1. Hf4GeSi (I422): PET-OMat-S (machine-learned potential) atomic volume 19.1 A^3/atom
2. Mg2CuAlSe4 (I-42m), +3% (100) biaxial strain: SOGGA E_strained − E_unstrained 6.655 meV per atom, mean in-plane stress σ_∥ (positive = tensile) 1.498 GPa
3. Ti4Rh (R-3m): r2SCAN meta-GGA D(E) averaged from about 0.2 eV below to about 0.2 eV above E_F 0.977 states/eV per atom, directionally averaged bare plasma frequency 3.345 eV, in-plane Drude plasma frequency 3.474 eV, ρ_0λ averaged over transport directions 11.57 10⁻¹⁶ Ω m², in-plane ρλ product 10.02 10⁻¹⁶ Ω m², ρλ product along [001] 16.72 10⁻¹⁶ Ω m²
4. Ca4AsSbO (I4mm), +1.6% biaxial (100) strain at constant perpendicular cell length: r2SCAN meta-GGA (remark: without LO-TO splitting) highest Γ-point phonon frequency 371 cm^-1
5. C40 VSi2 (P6222), -1% biaxial strain in the (11-20) plane: DFT (PBEsol) atomic volume 12.2 A^3/atom [measured: unstrained VSi2 (P6422): volume 12.82 Å³/atom (diffraction)]
6. AgCuIn2Te4 (I-42m), +1% (001) biaxial strain: PET-OMat-S (machine-learned potential) (remark: without LO-TO splitting) highest Γ-point phonon frequency 161 cm^-1
7. BeHgZn2S4 (I-42m): r2SCAN meta-GGA ΔH_f -0.85 eV per atom
8. vanadium(IV) selenide (R3m): PBEsol+SOC net spin moment 0.28 μ_B/atom